Crystal; Symmetry; System; Method; Remark; Result; experimental value
tetragonal AlCu14Mn; P4/mmm; -; HSE06 hybrid DFT; -; formation energy -0.05 eV per atom; -
CaAg2S2; P-3m1; -; DFT (PBEsol); -; formation energy -0.90 eV per atom; -
orthorhombic FePtTa3; Cmme; -; EAM (force field); -; "shear modulus (Hill average) 40.74 GPa; Young's modulus (Hill average) 113.2 GPa; Poisson's ratio (Hill average) 0.389; longitudinal speed of sound in a polycrystal 3.699 km/s; transverse speed of sound in a polycrystal 1.577 km/s; elastic Debye temperature 210.2 K"; -
orthorhombic MgMnO3; Cmcm; -; HSE06 hybrid DFT; not the ground state; net magnetic moment 0.60 μB per atom; -
tetragonal AuF5Ga; P4/n; -; r²SCAN-L; doubtful: differences from other cells or methods may come from unequal k-meshes, smearings or other settings; density of states within about 0.4 eV of the Fermi level 0.193 states/eV per atom; -
trigonal ordered Cs1.5Rb1.5Bi; P3m1; (0001) in-plane biaxial strain of +1.6%; vdW-DF3-opt1; -; density of states within about 0.2 eV of the Fermi level 0.816 states/eV per atom; -
monoclinic BaS4SrTi; P2_1/m; -; HSE06 hybrid DFT; -; volume 27.3 Å³ per atom; -
tetragonal CSi7; P-4m2; uniaxial strain ∥ [110]: +3%; MEAM (force field); -; "energy relative to the unstrained cell 6.562 meV/atom; uniaxial stress, positive in tension 4.048 GPa"; -
trigonal HfTe6Ti2; P-31m; -; r²SCAN+rVV10; doubtful: the average over energy may be far from the value at the Fermi level itself, and can even change the other way; density of states within about 0.2 eV of the Fermi level 0.401 states/eV per atom; -
tetragonal InMg2O4; I4/mmm; -; DFT (PBEsol); -; formation energy -1.49 eV per atom; -
Pt7Al; Fm-3m; -; WC; -; density of states within about 0.2 eV of the Fermi level 1.187 states/eV per atom; -
Mg2TiGeO6; C2/m; -; HSE06 hybrid DFT; -; "density 4.700 g/cm³; mean distance to the nearest neighbour 1.937 Å; lattice constant a 9.354 Å; lattice constant b 2.836 Å; lattice constant c 7.071 Å; β of the conventional cell 93.04 °"; -
monoclinic La3O6Sc2Y; C2/m; uniaxial strain ∥ [001]: +1%; optPBE-vdW; -; density of states within about 0.4 eV of the Fermi level 0.361 states/eV per atom; -
tetragonal AuY4Zn; P4/mmm; -; vdW-DF-C09; -; formation energy -0.38 eV per atom; -
orthorhombic Co6TaTi; Pmm2; (001) in-plane biaxial strain of +1%; PBEsol+DMFT; -; "largest lasting moment of a d shell in the paramagnet 0.336 μB; largest instantaneous moment of a d shell 1.616 μB; mass enhancement of the quasiparticles 1.576"; -
WTa2Al8; C2/m; -; PET-MAD-S 1.6 (machine-learned potential); -; bulk modulus 136 GPa; -
hexagonal Lu2Mg2O5; P6_3/mmc; -; DFT (PBEsol); -; "lowest optical phonon at the zone centre (negative if imaginary) 32.98 cm⁻¹; mean electronic relative permittivity 3.729; onset of strong absorption (10 per μm) 4.445 eV; reflectance at 589 nm 11.88 %; refractive index at 589 nm 2.052; extinction coefficient at 589 nm 0.000"; -
orthorhombic MnCoSi; Pnma; -1% uniaxial strain along [010]; r2SCAN meta-GGA; -; "density of states within about 0.4 eV of the Fermi level 0.322 states/eV per atom; spin polarisation near the Fermi level -15.12 %; largest spin moment on one atom 3.408 μB; energy relative to the unstrained cell 0.908 meV/atom; uniaxial stress, positive in tension -2.190 GPa"; unstrained MnCoSi (Pnma): ordered moment 2.6 μB (for Mn, at 4.2 K, by neutron diffraction)
tetragonal Ba3Mn2S6; I4/mmm; without spin polarization; DFT (PBEsol); -; "lattice constant a 4.462 Å; lattice constant c 24.79 Å; density 4.807 g/cm³; mean distance to the nearest neighbour 2.482 Å"; -
Sc2InGaO6; R3; +0.75% uniaxial strain along [11-20]; r2SCAN meta-GGA; -; "energy relative to the unstrained cell 0.425 meV/atom; uniaxial stress, positive in tension 1.686 GPa"; -
trigonal BiS; P-3m1; +1.2% [1-100]/[0001] shear strain; r²SCAN+D3(BJ); -; "energy relative to the unstrained cell 0.230 meV/atom; shear stress 0.227 GPa"; -
trigonal AgBaFeNaO8V2; P3m1; (0001) in-plane biaxial strain of +2%; r2SCAN meta-GGA; -; volume 13.3 Å³ per atom; -
CsCl-type BrLi; -; -; GW (G0W0@PBE); -; calculated smallest direct gap 5.517 eV; BrLi (Fm-3m): optical gap 7.2 eV (lowest absorption peak)
monoclinic CrIr2; C2/m; -; r2SCAN meta-GGA; -; formation energy -0.09 eV per atom; -